Calculated properties

ordered ZnS0.5Se0.5 [P3m1], ε_biax = -1% in the (0001) plane | r2SCAN | lowest zone-center optical phonon frequency (negative if imaginary): 62.59 cm^-1
FeReS4 [P2/m] | PBE | density of states N(E) averaged over approximately EF ± 0.2 eV: 0.309 states/eV per atom
GeSe, sheet, -1% biaxial strain in its plane | LDA | ionisation energy: 4.2 eV
HfTaW4 [F-43m], at the lattice parameters of HfZrW4 | vdW-DF-C09 | density of states N(E) averaged over approximately EF ± 0.2 eV: 0.471 states/eV per atom
ordered In0.5Ga0.5S, nanosheet | LDA (remark: doubtful) | electron affinity χ: 4.1 eV
SbVTe4, nanosheet, uniaxial strain of +3% in the sheet plane, transverse to the shortest primitive vector | PBE | transverse in-plane strain ε_trans: -1.447 %
Mo6PtAl [Pm-3] | PET-OMat-S (machine-learned potential) | bulk modulus B: 217 GPa
Tl3VSe4 [I-43m] | PET-MAD-S 1.6 (machine-learned potential) | volume per atom: 30 Å^3/atom
ordered Ga0.5Al0.5N [P3m1] | PET-MAD-S 1.6 (machine-learned potential) | volume per atom: 11 Å^3/atom
marcasite ferrous disulfide, ε_biax = +1.5% in the (001) plane | LDA | volume per atom: 13 Å^3/atom; vs expt.: unstrained FeS2 (Pnnm): volume = 13.61 Å³/atom (diffraction)
ZrTi2PdSi4 [Pm], +3% uniaxial strain along [010] | PBEsol (remark: doubtful: the average over energy may be far from the value at the Fermi level itself, and can even change the other way) | density of states N(E) averaged over approximately EF ± 0.2 eV: 0.621 states/eV per atom
Sr2PbMoO6 [Fm-3m] | SCAN (remark: doubtful: it includes the strain energy of another functional's geometry) | ΔEf: -2.3 eV/atom
GaGe2SbSe5 [P3m1], on the lattice of ScGe2SbSe5 | HSE06 | calculated E_gap: 0.5 eV
ordered Hf0.25Ti0.75Si [Pmmm], ε_biax = +1% in the (001) plane | PBE | a-axis length: 3.747 Å | cell parameter along the b axis: 4.372 Å | c: 7.585 Å | ρ_calc: 5.806 g/cm³ | average distance from each atom to its closest neighbor: 2.647 Å | shortest center-to-vertex distance in the Hf coordination polyhedron: 2.716 Å
FePtNi6 [Fm-3m], under uniaxial strain of -3% in the [111] direction | MACE-MPA-0 (machine-learned potential) | volume per atom: 12 Å^3/atom
HfPtSe3Te, nanosheet | r2SCAN (remark: doubtful) | electron affinity χ: 4.6 eV
TaSiAs [P4/nmm] | PBE | ρ_calc: 9.626 g/cm³ | average distance from each atom to its closest neighbor: 2.621 Å | a-axis length: 3.515 Å | c: 7.930 Å | average Ta-site bond length (9 nearest neighbors): 2.705 Å; vs expt.: a = 3.499, c = 7.857 Å (diffraction)
TaNb3CO3 [R3m] | PBE | ρ_calc: 9.440 g/cm³ | average distance from each atom to its closest neighbor: 2.226 Å | a-axis length: 3.009 Å | c: 34.99 Å | average O-site bond length (6 nearest neighbors): 2.325 Å
Zr10AlCd6Sn [P-31m] | AM05 (remark: doubtful: it includes the strain energy of another functional's geometry) | ΔEf: -0.1 eV/atom
ScGaAlInO6 [R3] | HSE06 | calculated E_gap: 5.1 eV
TaMnRuAl [F-43m], ε_biax = -1% in the (001) plane | LDA | density of states N(E) averaged over approximately EF ± 0.2 eV: 0.888 states/eV per atom | average band velocity magnitude at EF: 2.446 10⁵ m/s | spin polarization near EF: -50.37 % | largest on-site spin moment: 0.670 μB | strain energy per atom: 3.477 meV/atom | ⟨σ∥⟩ (tension positive): -3.983 GPa
PbMn2GeO6 [P4mm] | PBE | largest on-site spin moment: 2.809 μB
ordered Cd0.5Hg0.5S [Cm] | r2SCAN | shortest center-to-vertex distance in the Cd coordination polyhedron: 2.547 Å | longest Cd–neighbour distance in the first coordination sphere: 2.555 Å
hexagonal La2O3 [P-3m1] | HSE06@PBE | calculated E_gap: 5.7 eV; vs expt.: band gap = 5.5 eV (optical edge)